Calculated properties

Within DFT-HSE06, Sr$_{2}$P$_{6}$O$_{17}$ (space group P2$_{1}$) is found to have a calculated E$_{gap}$ of 7.49 eV.
Within r²SCAN+rVV10, In3SbSe6 (space group C2/m) is found to have a calculated E$_{gap}$ of 0.84 eV.
Ag2CuSbTe4 (space group I-42m) was studied in HSEsol, where its calculated E$_{gap}$ equals 0.00 eV.
Within evGW0, PbSb$_{2}$O$_{6}$ (space group P$\bar{3}$1m) is found to have a calculated E$_{gap}$ of 4.20 eV. Experiment gives PbSb2O6 (P-31m) a band gap of 3.54 eV (powder, UV-vis diffuse reflectance).
tetragonal spinel CuCr$_{2}$O$_{4}$ was studied in DFT-HSE06, where its calculated E$_{gap}$ equals 2.23 eV.
alpha-S was studied in HSE06+D3, where its calculated E$_{gap}$ equals 3.08 eV. When it is measured, the band gap is 2.6 eV (native sulfur, approximate).
Within DFT-r2SCAN, LiScTeSe (space group P3m1) is found to have a calculated E$_{gap}$ of 1.34 eV.
Within DFT-PBEsol, C54 TiGe2 (space group Fddd) is found to have a calculated E$_{gap}$ of 0.00 eV. In experiments on TiGe2 (Fddd), the band gap is 0 eV (metallic, no gap).
Within r²SCAN+rVV10, Bi$_{2}$Sb$_{2}$Te$_{3}$ (space group R$\bar{3}$m) is found to have a calculated E$_{gap}$ of 0.00 eV.
Within DFT-HSE06, Pr2SiO4(CN2) (space group P-1) (remark: 4f levels left out) is found to have a calculated E$_{gap}$ of 5.13 eV.
Within DFT-HSE06, Na$_{2}$MoO$_{4}$ (space group Fd$\bar{3}$m) is found to have a calculated E$_{gap}$ of 5.98 eV. When it is measured, the optical gap is 4.57 eV (absorption edge from [F(R)hv]^2 plot, UV-Vis diffuse reflectance).
Within an optimally tuned hybrid with spin-orbit coupling, Y$_{3}$GaO$_{6}$ (space group Cmc2$_{1}$) is found to have a calculated E$_{gap}$ of 6.31 eV. Measurements on it find a band gap of 5.49 eV (powder, UV-visible absorption).
LaSbTe (space group Pnma) was studied in DFT-HSE06, where its calculated E$_{gap}$ equals 0.44 eV.
Within DFT-HSE06, Hf$_{3}$SiO$_{8}$ (space group I$\bar{4}$2m) is found to have a calculated E$_{gap}$ of 6.33 eV.
Within DFT-HSE06, CsAcNb$_{2}$O$_{7}$ (space group P4/mmm) is found to have a calculated E$_{gap}$ of 3.16 eV.
Within DFT-HSE06, KInTe$_{2}$ (space group I$\bar{4}$2d) is found to have a calculated E$_{gap}$ of 1.86 eV.